Q: What does r²SCAN give for Ir2MgGe [Fm-3m, cubic]?
A: The surface energy weighted by Wulff facet area fractions is 1.16 J/m^2, the largest {hkl} Wulff area fraction is 100 %, the equilibrium morphology flatness is 1, the elongation of the equilibrium morphology is 1, the sphericity Ψ of the equilibrium particle shape is 0.90 and the energy of formation for a particle 5 nanometres in size is -0.223 eV atom⁻¹.

Task: estimate the r2SCAN+rVV10 result for a neutral vacancy on the Se sublattice in PtLa4Se3 [Cmmm, orthorhombic] (Se-rich).
Answer: formation enthalpy 5.18 eV

Q: What does r2SCAN+rVV10 give for Ir3OsSb3Te2S3 [P21]?
A: The volume per atom is 19.5 Å^3/atom.

Q: What does r²SCAN give for Cu3La2Sr10O6N6 [Immm, orthorhombic]?
A: The ρ is 5.29 g/cm3, the decomposition energy ΔEd (compound minus competing phases) is 18 meV per atom, the cohesive energy (E_coh) is 4.85 eV atom⁻¹ and the total DOS at the Fermi energy is 0.24 per eV per atom.

Q: What does r2SCAN+rVV10, harmonic give for NaIn7Sb7 [P-3m1]?
A: The lowest zone-center optical phonon frequency from r2SCAN (imaginary modes shown as negative) is 10 cm^-1, the ω_max(Γ) (r2SCAN, no LO-TO splitting) is 186 cm^-1, the minimum r2SCAN phonon frequency at cell-doubling zone-boundary points (negative if imaginary) is 5 cm^-1, the frequency of the leading phonon instability in r²SCAN (negative, 0 if no mode is unstable) is 0 cm^-1, the maximum phonon wavenumber at the r2SCAN level is 197 cm^-1 and the average phonon frequency (r2SCAN) is 116 cm^-1.

Q: What does r²SCAN give for the Nb4CN3(10-10) surface [P-6m2, hexagonal]?
A: The specific surface energy is 2.70 J/m^2.

Task: estimate the r²SCAN result for SnAl2Zr [I4/mmm, tetragonal].
Answer: K0 103 GPa

Task: estimate the HSE06 result for AgY2KO5 [P4/mbm, tetragonal].
Answer: theoretical energy band gap 1.93 eV

Q: What does r2SCAN+D4 give for BiSb4Te2 [C2/m, monoclinic]?
A: The ρ is 7.03 g/cm3, the decomposition energy ΔEd (compound minus competing phases) is 36 meV per atom and the total DOS at the Fermi energy is 0.34 per eV per atom.

Task: estimate the r²SCAN result for Ti3FeMg2N6 [C2/m, monoclinic].
Answer: volume per atom 9.6 Å^3/atom

Task: estimate the r2SCAN+rVV10 result for the Sn3PtPb2O12(021) surface [Cmmm, orthorhombic].
Answer: specific surface energy 1.63 J/m^2

Task: estimate the r²SCAN result for ZnMg2S3 [Cmc2_1, orthorhombic].
Answer: K0 65 GPa

Task: estimate the r²SCAN result for Al3GaO6 [Cm, monoclinic].
Answer: ΔHf -2.99 eV atom⁻¹

Task: estimate the r²SCAN result for MoPt2-type Pt2V.
Answer: volume per atom 14.6 Å^3/atom
In the lab, it shows a volume of 14.39 Å³/atom (diffraction).

Q: What does r²SCAN give for TaY5N6 [P6_3/mmc, hexagonal]?
A: The modulus of rigidity (G) is 136 GPa and the Young's modulus is 332 GPa.

Q: What does r²SCAN give for Ti9ScCuO20 [C2/m, monoclinic]?
A: The ρ is 3.87 g/cm3, the decomposition energy ΔEd (compound minus competing phases) is 26 meV per atom and the cohesive energy (E_coh) is 6.66 eV atom⁻¹.